Simulation summary

SrCaGe (Pnma, orthorhombic), (001) slab, t_film = 18.4 Å by PBE+D3(BJ) -> calculated band gap Eg 0.15 eV
V2Cl (C222), (001) surface, 17.2 Å film by LDA -> calculated band gap Eg 0.00 eV
antifluorite Li2S by HSE06 -> calculated band gap Eg 4.38 eV
hexagonal Na3Bi (P63/mmc, hexagonal), (10-10) slab, t_film = 14.0 Å by LDA -> calculated band gap Eg 0.00 eV; vs experimental value: Na3Bi (6-layer polytype, P63/mmc): band gap 0.07 eV (film, 4 layers, 4.5 K, scanning tunnelling spectroscopy)
ordered In0.5Ga0.5Se (P3m1, trigonal), atomically thin sheet, 1 layer thick by HSE06@PBE -> calculated band gap Eg 2.35 eV
α-GeTe, (11-20) slab, t_film = 12.7 Å by HSE06@PBE -> calculated band gap Eg 1.03 eV; vs experimental value: bulk GeTe (distorted rock salt, R3m): band gap 0.6 eV
anatase HfO2 (I41/amd), (110) surface, 4.2 Å film by HSE06@PBE -> calculated band gap Eg 4.50 eV; vs experimental value: bulk HfO2 (phase not stated): band gap 6.0 eV
Ag3In2BiO6 (C2/m, monoclinic) by PBEsol+D3(BJ) -> calculated band gap Eg 1.81 eV
Pd4S (P-421c, tetragonal), (100) slab, t_film = 7.6 Å by LDA -> calculated band gap Eg 0.00 eV
TiCrO4 (Pmn21), (100) surface, 7.3 Å film by r²SCAN -> calculated band gap Eg 0.17 eV
ordered In0.25Ga0.75Sb0.75As0.25 (Amm2, orthorhombic) by r²SCAN -> calculated band gap Eg 0.00 eV
InGaAl2Se6 (R3) by HSE06@PBE -> calculated band gap Eg 0.96 eV
NaO2, thin (010)-oriented layer, t ≈ 8 Å, outermost O atoms replaced with N by optB86b-vdW -> calculated band gap Eg 0.00 eV
Na3ClI2 (P-3m1), (11-20) surface, 8.8 Å film by PBE -> calculated band gap Eg 3.40 eV
ordered Mg0.5Zn0.5S0.25Se0.25Te0.5 (Pm, monoclinic) by GLLB-SC -> calculated band gap Eg 2.26 eV
ordered Zr0.5Hf0.5O2 (P21/m, monoclinic), (010) slab, t_film = 3.4 Å by HSE06@PBE -> calculated band gap Eg 6.29 eV
Sn3PbO4 (I4mm, tetragonal) by PBE+D3(BJ) -> calculated band gap Eg 0.24 eV
diamond cubic Si (Fd-3m, cubic), (001) slab, slab thickness 12.2 Å, H-passivated by HSE06 -> calculated band gap Eg 1.76 eV; vs experimental value: bulk Si (diamond cubic, Fd-3m): band gap 1.12 eV (300 K, absorptance spectroscopy with Tauc analysis)
PbSb2O6 (P-31m) by HSE06@PBE -> calculated band gap Eg 3.07 eV; vs experimental value: optical gap 3.54 eV (taking the edge as indirect, at an unstated temperature, by diffuse reflectance, on a powder)
zinc-blende CdTe (F-43m, cubic), (110) slab, t_film = 11.5 Å by HSE06@PBE -> calculated band gap Eg 2.04 eV; vs experimental value: bulk CdTe (cubic, F-43m): band gap 1.45 eV
CdO (Fm-3m, cubic) by rSCAN -> calculated band gap Eg 0.00 eV; vs experimental value: optical gap 2.3 eV (undoped)
ordered Ta0.75Nb0.25 (Cmmm, orthorhombic), (010) slab, t_film = 9.4 Å by PBE -> calculated band gap Eg 0.00 eV
diamond (C) by GLLB-SC -> calculated band gap Eg 5.38 eV; vs experimental value: band gap 5.47 eV (diamond, 300 K)
RuO2, thin (100)-oriented layer, ca. 9 Å thick by LDA -> calculated band gap Eg 0.00 eV